Simulation summary

Formula & Space group & Case & Functional & Remark & Result & experimental value \\
\hline
rhombohedral ordered AlP$_{0.2}$As$_{0.8}$ & #160 & - & HISS & - & calculated VBM–CBM gap 2.36 eV & - \\
rhombohedral LuH$_2$Br & #166 & - & optB88-vdW & - & atomic volume 14.6 Å3/atom & - \\
Sn4SSe3 & R-3m & -3.6% uniaxial strain along [1-100] & r²SCAN & - & mean strain normal to the load axis 1.178 % & - \\
rhombohedral TiP$_2$S$_6$ & #146 & - & rVV10 & - & K$_0$ 23 GPa & - \\
tetragonal Ir$_2$Si & #139 & same cell size and shape as Pt$_2$Si & SCAN & - & calculated VBM–CBM gap 0.00 eV & - \\
cubic AuSr$_2$Sb & #225 & - & GGA-PBEsol & - & frequency of the lowest Γ-point optical mode (negative values denote imaginary frequencies) 44.93 cm⁻¹; average lattice thermal conductivity at room temperature 0.788 W/(m·K); isotropic average of the lattice thermal conductivity tensor at room temperature in the absence of isotopic disorder 0.789 W/(m·K) & - \\
hexagonal Cu$_2$Hf & #191 & under biaxial strain of +2.25% in the (0001) plane, other dimensions fixed & GGA-PBEsol & - & frequency of the lowest Γ-point optical mode (negative values denote imaginary frequencies) 113.9 cm⁻¹ & - \\
monoclinic molybdenum diarsenide & #12 & under biaxial strain of +1.6% in the (001) plane, other dimensions fixed & GGA-PBEsol & - & frequency of the lowest Γ-point optical mode (negative values denote imaginary frequencies) 133.8 cm⁻¹ & - \\
tetragonal Ag$_2$BaS$_2$ & #141 & - & HSE & - & calculated VBM–CBM gap 3.11 eV & - \\
orthorhombic Ag$_2$GeTe$_2$S & #36 & under 3 GPa & GGA-PBEsol & - & atomic volume 25.5 Å3/atom & - \\
tetragonal PbMg$_2$SiSb$_4$ & #82 & biaxially strained by +1.6% in the (001) plane & r²SCAN & - & atomic volume 33.6 Å3/atom & - \\
monoclinic AuCu$_3$F$_8$ & #12 & - & r2SCAN+D3(BJ) & not the ground state & E$_f$ -1.55 eV per atom & - \\
orthorhombic barium zincate & #63 & same cell size and shape as SrZnO$_2$ & r²SCAN & - & ⟨d$_{NN}$⟩ 2.096 Å; mean distance d$_{avg}$ of the 7 nearest atoms from the Ba site 2.680 Å & - \\
cubic ordered K$_{0.5}$Na$_{0.5}$TaO$_3$ & #225 & - & r²SCAN & - & atomic volume 12.5 Å3/atom & - \\
tetragonal ZnBaGe & #129 & - & r²SCAN & - & N(E) within ~0.4 eV of E$_F$ 0.180 states/eV per atom; maximum zone-centre phonon frequency ω$_{max}$ of the modelled cell 176.9 cm⁻¹ & - \\
γ-magnesium orthosilicate & - & under biaxial strain of -3.6% in the (001) plane, other dimensions fixed & GGA-PBEsol & - & frequency of the lowest Γ-point optical mode (negative values denote imaginary frequencies) 205.9 cm⁻¹; average high-frequency dielectric constant 3.073; direction-averaged n(0) 1.753; refractive index difference n$_e$ − n$_o$ 0.015 & unstrained Mg2SiO4 (forsterite): refractive index 1.65 (approximate mean index); unstrained Mg2SiO4 (forsterite, Pnma): size of the birefringence 0.035 (at 589 nm, gamma minus alpha) \\
tetragonal ScLaSi & #139 & - & PET-OMAD-S (machine-learned potential) & - & E$_f$ -0.61 eV per atom & - \\
silver & - & - & HSEsol+SOC & - & calculated VBM–CBM gap 0.00 eV & band gap 0 eV (a metal, no gap) \\
trigonal ordered In$_{0.5}$Ga$_{0.5}$Sb & #156 & - & GGA-PBEsol & doubtful & phonon thermal conductivity along the c-axis at room temperature 6.999 W/(m·K) & In0.5Ga0.5Sb (alloy, F-43m): thermal conductivity 0.053 W/(cm K) (polycrystal, 300 K) \\
orthorhombic In$_3$B$_2$As$_5$ & #44 & - & r²SCAN & without LO-TO splitting & top zone-centre optical mode 587 cm⁻¹ & - \\
Ca3Ag2Al & P4/mmm & - & AM05 & - & E$_f$ -0.22 eV per atom & - \\
PdSnSb2 & Cmmm & - & r²SCAN & - & unit cell dimension a 5.736 Å; length of lattice vector b 8.273 Å; length of lattice vector c 4.161 Å; density 7.883 g cm⁻³; ⟨d$_{NN}$⟩ 2.734 Å & - \\
tetragonal tungsten trioxide & #130 & biaxially strained by -2% in the (001) plane & HISS & - & atomic volume 13.1 Å3/atom & unstrained WO3 (P4/ncc): volume 13.74 Å³/atom (diffraction) \\
W3TiC2Si2 & P3m1 & - & HSE & - & N(E) within ~0.2 eV of E$_F$ 0.322 states/eV per atom & - \\